At the PBEsol level, Li2Si3O7 (Pbcm) (+0.8% [100] uniaxial strain) shows a mean atomic volume of 12.1 Å^3/atom. In experiments on unstrained Li2Si3O7 (Pbcm), the volume is 11.95 Å³/atom (298 K, diffraction).

According to PBEsol, IrNiCu2 (C2/m) (under biaxial strain of +2% in the (100) plane) has a mean atomic volume of 12.2 Å^3/atom.

According to r²SCAN, VCrPt2 (P4/mmm) (remark: doubtful: the run may have ended in a false, metastable or unconverged electronic or spin state) has a mean atomic volume of 14.5 Å^3/atom.

At the LDA level, AlB3N3As (P-6m2) shows a mean atomic volume of 13.5 Å^3/atom.

At the PBEsol level, V7Ru (I4/mmm) (-4.5% uniaxial strain along [001]) shows a mean atomic volume of 12.7 Å^3/atom.

At the PET-OMat-S (machine-learned potential) level, Ti2Mn4Al3 (P-3m1) shows a mean atomic volume of 13.1 Å^3/atom.

According to SevenNet-0 (machine-learned potential), Co2Fe5Pd (Imm2) has a mean atomic volume of 11.8 Å^3/atom.

According to r²SCAN, Sc2Hf2CoIrCu2 (P-4m2) (under biaxial strain of +1.5% in the (100) plane) has a mean atomic volume of 16.7 Å^3/atom.

At the rVV10 level, CCl3F3Ge (C2/m) (+2% [100] uniaxial strain) shows a mean atomic volume of 21.4 Å^3/atom.

At the r²SCAN level, SnPtO4 (P2/m) shows a mean atomic volume of 11.6 Å^3/atom.

At the PET-OMAD-S (machine-learned potential) level, BeCd3S2Se2 (R3m) shows a mean atomic volume of 23.6 Å^3/atom.

According to HSE03+SOC, Nb3W5 (Im-3m) has a mean atomic volume of 16.4 Å^3/atom.

At the LDA level, Cr4PdAlS8 (F-43m) (magnetic configuration: parallel) shows a mean atomic volume of 16.7 Å^3/atom.

At the r²SCAN level, AgMnTiS4 (Imma) shows a mean atomic volume of 19.6 Å^3/atom.

At the SevenNet-0 (machine-learned potential) level, TaRh3 (P6_3/mmc) shows a mean atomic volume of 14.9 Å^3/atom. In the lab, TaRh3 (Pm-3m) shows a volume of 14.38 Å³/atom (diffraction).

According to SevenNet-0 (machine-learned potential), RbKSrCr2O8 (R3m) has a mean atomic volume of 16.5 Å^3/atom.

According to r²SCAN, BiTe (P63/mmc) has a mean atomic volume of 33.3 Å^3/atom. Experimentally, BiTe (P-3m1) has a volume of 33.94 Å³/atom (diffraction).

According to r2SCAN0, VGaF3 (Pm-3m) (under biaxial strain of -2% in the (001) plane) has a mean atomic volume of 13.5 Å^3/atom.

At the HSE06 level, PtIr3Al4 (Im-3m) shows a mean atomic volume of 13.6 Å^3/atom.

According to optB88-vdW, C20H28Br2O4 (P2_1/c) has a mean atomic volume of 9.5 Å^3/atom. In experiments on it, the volume is 9.72 Å³/atom (100 K, diffraction).

According to PET-OMat-S (machine-learned potential), RuCo3Ag (R3m) (pressure: 8 GPa) has a mean atomic volume of 12.5 Å^3/atom.

According to PBEsol, CaTiBr6 (R-3) has a mean atomic volume of 28.8 Å^3/atom.

At the MACE-MPA-0 (machine-learned potential) level, Cs4TaV3N8 (P-4m2) shows a mean atomic volume of 19.3 Å^3/atom.

At the r²SCAN level, Ir3Al (I4/mcm) (pressure: 10 GPa) shows a mean atomic volume of 13.7 Å^3/atom.

At the EAM (force field) level, L12 Ni3Al (under biaxial strain of -2% in the (001) plane) shows a mean atomic volume of 10.8 Å^3/atom.

According to PBEsol, MgLaNi2Ga2 (P-3m1) (+1.6% biaxial strain in the (0001) plane) has a mean atomic volume of 17.9 Å^3/atom.

At the rev-vdW-DF2 level, MnPt3Se8 (C2/m) shows a mean atomic volume of 20.5 Å^3/atom.

According to r²SCAN, Na3Sc3Ga2N6 (P-6) has a mean atomic volume of 13.3 Å^3/atom.

According to r²SCAN, IrNi6Ag (P4/mmm) has a mean atomic volume of 11.9 Å^3/atom.

At the MACE-MPA-0 (machine-learned potential) level, Ba2TaSnO6 (P4/mmm) shows a mean atomic volume of 15.0 Å^3/atom.

According to SOGGA11, Cs3H2F (Fmmm) has a mean atomic volume of 44.0 Å^3/atom.

At the PBEsol level, Sr4In5La (P4/mmm) shows a mean atomic volume of 31.5 Å^3/atom.